At the rev-vdW-DF2 level, B6O [#166] shows a C33 of 460 GPa, a C44 of 176 GPa and a C66 of 230 GPa. At the r2SCAN meta-GGA level, β-GaLiO2 shows a C33 of 163 GPa, a C44 of 53.1 GPa and a C66 of 53.9 GPa. According to vdW-DF3-opt2, 211 MAX phase AlNb2C has a C33 of 300 GPa, a C44 of 143 GPa and a C66 of 112 GPa. According to SCAN, brucite MgO2H2 [#164] has a C33 of 70.4 GPa, a C44 of 33.3 GPa and a C66 of 65.2 GPa. Measurements on MgO2H2 (P-3m1) find a C33 of 46.3 GPa (brucite, trigonal, single crystal, 300 K, Brillouin scattering) and a C44 of 21.7 GPa (brucite, trigonal, single crystal, 300 K, Brillouin scattering).